Compound, Symmetry, Case, Theory, Remark, Result, observed
Al4Te2SeS, P3m1, -, GW (G0W0@PBEsol), -, "theoretical direct gap Eg,dir 2.162 eV", -
VGeSi, I4mm, -, DFT (LDA), -, formation energy from the elements -0.33 eV/atom, -
ordered Ge0.3Si0.7, Cm, strained +3% in shear between [001] and [010], DFT (LDA), -, ⟨dNN⟩ 2.346 Å; shortest Si–neighbor distance in the first coordination shell 2.336 Å; longest Si–neighbour distance in the first coordination sphere 2.383 Å, -
delafossite CuAlO2, R-3m, +0.8% biaxial strain in the (0001) plane, DFT-r2SCAN, -, conduction-band effective mass 0.72 mₑ, -
Gd2CuO4, I4/mmm, -, r2SCAN+D3(BJ), -, magnetic moment 2.01 Bohr magnetons per atom, -
NbC, F-43m, "ε_[111] = -0.75%, uniaxial", DFT-PBEsol, -, volume 13.8 Å³/atom, unstrained NbC (Fm-3m): volume 11.16 Å³/atom (diffraction)
AlGaInP3, Imm2, "+3% biaxial strain parallel to (001), zero out-of-plane strain", DFT-r2SCAN, -, "theoretical direct gap Eg,dir 1.647 eV", -
Li2TaNbO6, R3, "-3% uniaxial strain along [0001], other dimensions held", HSE06@PBE, -, theoretical electronic band gap 5.58 eV, -
Ti2HfPb3O9, Pmm2, -, HSE03, -, theoretical electronic band gap 3.22 eV, -
Sn2NiCu3Ag2, Amm2, -, DFT-PBEsol, -, longest Ni–neighbour distance in the first coordination sphere 2.969 Å, -
SnBaO2S, P4/mmm, -, r2SCAN+D3(BJ), -, theoretical electronic band gap 0.00 eV, -
BiCsO3, Pm-3m, -, DFT (LDA), -, compression modulus 93 GPa, -
NiCo2Si6, P-3m1, "+2.4% biaxial strain parallel to (11-20), zero out-of-plane strain", DFT-PBE, -, ⟨dNN⟩ 2.341 Å; shortest Si–neighbor distance in the first coordination shell 2.329 Å; longest Si–neighbour distance in the first coordination sphere 2.768 Å, -
TlSbSTe, Pmm2, -, PET-OMat-S (machine-learned potential), doubtful: it includes the strain energy of another functional's geometry, formation energy from the elements -0.09 eV/atom, -
Y2O2Te, I4/mmm, -, SevenNet-l3i5+D3(BJ) (machine-learned potential), -, lowest zone-center optical phonon frequency (negative if imaginary) 65.20 cm-1, -
CuPt-type In0.5Ga0.5As, -, +2.4% (0001) biaxial strain, DFT-PBEsol, -, volume 26.4 Å³/atom, -
Sc4O3S3, P2/m, at 8 GPa, r2SCAN+D3(BJ), -, volume 14.5 Å³/atom, -
Ta3NaO8, Pmmn, "ε_[010] = +2.4%, uniaxial", SevenNet-0+D3(BJ) (machine-learned potential), -, elastic strain energy 2.815 meV atom⁻¹; stress along the uniaxial loading direction (positive for tension) 2.641 GPa, -
NbZr2HfO8, Cm, -, SCAN, doubtful: it includes the strain energy of another functional's geometry, formation energy from the elements -3.53 eV/atom, -
PbF2, Fm-3m, -, r2SCAN+rVV10, -, "theoretical direct gap Eg,dir 5.027 eV", "band gap 5.84 eV (298 K, reflectance)"
CdNiCs6O2, P-6m2, -0.5% (10-10) biaxial strain, DFT-PBE, -, magnetic moment 0.01 Bohr magnetons per atom, -
ordered Ge1.5Si1.5N4, R-3m, -, RPBE, -, conduction-band effective mass 0.33 mₑ, -
ScAuI4, C2/m, -, PBE+D3(BJ), doubtful, conduction-band effective mass 0.76 mₑ, -
BiV6Sb, P-6m2, "+3% biaxial strain parallel to (11-20), zero out-of-plane strain", DFT-PBE, -, density of states within about 0.2 eV of the Fermi energy 0.838 states/eV per atom; elastic strain energy 22.46 meV atom⁻¹; half-trace of the in-plane stress tensor (compression negative) 7.365 GPa, -
La-123 (Cu3LaBa2O7), -, "ε_[001] = +2%, uniaxial", PET-OMAD-S (machine-learned potential), -, volume 13.7 Å³/atom, -
Hf2AlKS5O, Amm2, -, DFT-PBE, -, direction-averaged hole mass mh (harmonic mean) 0.879 mₑ, -
TiCaO3, P4mm, -, HSEsol, -, theoretical electronic band gap 3.69 eV, TiCaO3 (Pnma): band gap 3.49 eV
ordered Hf0.5Zr0.5O2, P21/m, -1% (001) biaxial strain, DFT-PBEsol, doubtful, direction-averaged hole mass mh (harmonic mean) 1.874 mₑ, -
AuCa2N, Fm-3m, under 10 GPa, AM05, doubtful: the gap is so narrow that the bands may be inverted, direction-averaged hole mass mh (harmonic mean) 0.218 mₑ, -
WNb3, Pmma, -, PET-OMAD-S (machine-learned potential), -, volume 17.0 Å³/atom, -
CoFe5Se6, P-3m1, "uniaxially strained by +1.5% along [11-20], zero transverse strain", DFT-PBE, -, density of states within about 0.4 eV of the Fermi energy 1.101 states/eV per atom; spin polarization ratio near the Fermi energy -43.99 %; maximum site-projected spin moment 2.474 Bohr magnetons; elastic strain energy 1.485 meV atom⁻¹; stress along the uniaxial loading direction (positive for tension) 1.914 GPa, -
NbTiO4, I-4m2, +1.2% (001) biaxial strain, DFT-PBEsol, -, lattice parameter along the a axis 3.948 Å; c 9.364 Å; volumetric mass density 4.660 g/cc; ⟨dNN⟩ 2.002 Å; shortest O–neighbor distance in the first coordination shell 2.002 Å; longest O–neighbour distance in the first coordination sphere 2.004 Å, -